First-principles data

PBEsol+DMFT run on TiNbW2N4 [Pmm2, orthorhombic] finished: largest long-lived d-shell local moment in the paramagnetic state = 0.081 μB, maximum short-time (τ = 0) d-shell moment = 1.571 μB, effective mass enhancement = 1.036
r2SCAN+rVV10 run on HfTaNbC3 [P4mm] finished: average volume per atom = 11.6 Å³/atom
DFT-LDA run on CdN6 [C2, monoclinic], -2.4% axial strain in the [100] direction finished: average volume per atom = 12.4 Å³/atom
MACE-MPA-0 (machine-learned potential) run on GaAl3AsP2Sb [Amm2, orthorhombic] finished: average volume per atom = 23.4 Å³/atom
PBEsol on HSE06 bands+SOC run on Zn2SnSiN4 [Pm, monoclinic] finished: electron mobility (directional average, 300 K) = 558.0 cm² V⁻¹ s⁻¹
r2SCAN meta-GGA run on CrAs2 [P6_3/mmc, hexagonal] finished: theoretical density = 6.501 g/cm^3, average nearest-neighbor distance = 2.404 angstrom, unit-cell parameter a = 3.364 angstrom, c-axis lattice parameter = 10.52 angstrom, avg. 1NN shell distance (As site) = 2.404 angstrom
DFT (PBEsol) run on BeCdHg3S5 [R3m, rhombohedral] finished: lowest zone-center optical phonon frequency (negative if imaginary) = 19.39 cm-1
DFT (PBEsol) run on Mg2C3 [C2/m, monoclinic], +2.4% axial strain in the [001] direction (remark: without LO-TO splitting) finished: ω_max(Γ) = 1718 cm-1
DFT-LDA run on TiNbGeC [P-6m2, hexagonal] finished: average volume per atom = 13.4 Å³/atom
DFT-LDA run on Ru2Si [Fm-3m], at 8 GPa finished: average volume per atom = 13.7 Å³/atom
HSE03 run on Rh2AgIn [P4/mmm, tetragonal] finished: average volume per atom = 16.1 Å³/atom
HSE06@PBE run on AlPO4 [I-4, tetragonal] finished: calculated E_gap = 7.56 eV; vs measured: AlPO4 (phase not stated): optical gap = 8.1 eV
DFT-LDA run on CaCuF6 [R-3, rhombohedral], (0001) biaxial strain, ε = +1.6% (remark: doubtful: the average over energy may be far from the value at the Fermi level itself, and can even change the other way) finished: DOS near EF (about ±0.2 eV) = 0.663 states/eV per atom
HISS+SOC run on LaYCN2O2 [P3m1, trigonal] finished: C33 = 222.3 GPa, C44 = 16.13 GPa, Poisson's ratio (Voigt–Reuss–Hill average) = 0.381, vL (polycrystal) = 5.873 km/s, transverse elastic wave velocity in the polycrystal = 2.573 km/s, Debye characteristic temperature from elastic data = 349.6 K
PBEsol+DMFT run on Mn2Al3In [Fmmm, orthorhombic] finished: largest long-lived d-shell local moment in the paramagnetic state = 1.695 μB, maximum short-time (τ = 0) d-shell moment = 2.497 μB, effective mass enhancement = 3.859
RPA@r2SCAN run on Bi3AlO [Pm-3m, cubic] finished: heat of formation = 0.02 eV atom⁻¹
r2SCAN meta-GGA run on chalcopyrite-type ZnSnSb2, (001) biaxial strain, ε = +3.6% finished: average volume per atom = 32.7 Å³/atom
DFT (PBEsol) run on NaGeP [P6_3mc, hexagonal] finished: average volume per atom = 21.4 Å³/atom
DFT-LDA run on CdHgZn2S4 [P-42m] finished: heat of formation = -0.69 eV atom⁻¹
DFT (PBEsol) run on Nb [Fddd], at 9 GPa finished: DOS near EF (about ±0.2 eV) = 1.044 states/eV per atom, average electron speed at the Fermi level = 5.955 10⁵ m/s
r2SCAN meta-GGA run on LaCu2Au [P4/mmm, tetragonal] finished: heat of formation = 0.01 eV atom⁻¹
PET-OMAD-S (machine-learned potential) run on ScGaAl2N4 [P2/m] finished: lowest zone-center optical phonon frequency (negative if imaginary) = 155.4 cm-1, lattice thermal conductivity (κxx + κyy + κzz)/3 at 300 K = 10.06 W m-1 K-1, average lattice thermal conductivity of the isotopically pure crystal at 300 K = 10.09 W m-1 K-1
OFR2 run on Mg3CdTe4 [P-43m, cubic], [111] axis strained by -1.5%, remaining dimensions unchanged finished: calculated direct gap Eg,dir = 2.156 eV; vs measured: Mg3CdTe4 (alloy, F-43m): band gap = 2.8 eV (film)
DFT-LDA run on TaWRu4Pt2 [C2/m, monoclinic] finished: DOS near EF (about ±0.2 eV) = 0.741 states/eV per atom
PET-OMAD-S (machine-learned potential) run on ZnGaPS [R3m, rhombohedral] finished: lattice thermal conductivity (κxx + κyy + κzz)/3 at 300 K = 35.58 W m-1 K-1, phonon thermal conductivity κph in the plane normal to c at 300 K = 33.76 W m-1 K-1, κph ∥ c at 300 K = 39.20 W m-1 K-1, average lattice thermal conductivity of the isotopically pure crystal at 300 K = 37.36 W m-1 K-1
MACE-MPA-0 (machine-learned potential) run on RbSeO4 [P-1, triclinic] finished: lowest zone-center optical phonon frequency (negative if imaginary) = 38.60 cm-1
r2SCAN0 run on V2WO8 [Cm, monoclinic] finished: calculated E_gap = 3.69 eV
GFN1-xTB (tight binding) run on Al3P2As [P3m1] finished: average volume per atom = 21.5 Å³/atom
DFT-LDA run on Hg4STe3 [R3m, rhombohedral] finished: average volume per atom = 31.5 Å³/atom
PET-OMat-S (machine-learned potential) run on BaPtGaSn2 [I4mm] finished: bulk modulus K = 58 GPa
r2SCAN-L run on KAg2SbSe4 [I-42m, tetragonal], (100) biaxial strain, ε = +1% finished: strain energy Es = -5.249 meV atom⁻¹, average of the two in-plane principal stresses (tension taken as positive) = -0.060 GPa
GFN1-xTB (tight binding) run on tetragonal Ag2CdI4 [I-42m, tetragonal] finished: lowest zone-center optical phonon frequency (negative if imaginary) = 36.90 cm-1